1. monoclinic As4 Ba3 Cd2 in C2/m, (010)-oriented surface, t_film = 9.3 Å: PBE mean distance to the closest neighbouring atom 2.805 angstrom, z_max − z_min of the slab's atomic positions 7.348 angstrom, shortest interatomic distance 2.449 angstrom
2. cubic F1 Li1 in Fm3̄m, (001)-oriented surface, t_film = 4.0 Å: rSCAN IP 8.20 eV [measured: F1 Li1 (Fm-3m): ionisation energy = 12 eV (photoemission threshold, Eg + Ea)]
3. tetragonal Al4 Cu1 Zn1 in I422, point defect Ag_Cu, 1 out of 4: PBE density of states N(E) averaged over approximately EF ± 0.4 eV 0.272 states/eV per atom
4. Mo in Im-3m, (110) surface, 6.6 Å film: LDA work function Φ 4.99 eV [measured: work function = 4.95 eV ((110) face)]
5. W7Mo in C2/m, Zr substituting for W (site 3 of 4), 1 in 21: r²SCAN a-axis lattice constant 10.06 angstrom, unit cell dimension b 3.182 angstrom, unit-cell edge length c 8.995 angstrom, average distance from the dopant site to its 8 nearest neighbors 2.796 angstrom, relative variation of the volume per atom 1.080 %
6. tetragonal Ca1 Mn1 Si1 in P4/nmm, neutral point defect Si_Mn, cell size N_atoms = 24: PBE density of states N(E) averaged over approximately EF ± 0.4 eV 0.692 states/eV per atom, spin polarization near EF -15.13 %, cell spin magnetic moment 13.93 Bohr magnetons, maximum local spin moment 2.198 Bohr magnetons
7. trigonal S1 Se1 Zr1 in P3m1, free-standing 2D crystal, 5 layers thick: rev-vdW-DF2 calculated minimum direct energy gap 1.093 eV
8. InAl3As4 in P-4m2, neutral Al-on-As antisite (next to 2 Al and 2 In), 32-atom cell: PBE average outward relaxation of the first-neighbor shell around the defect 0.067 angstrom, largest displacement magnitude among host-lattice atoms 0.131 angstrom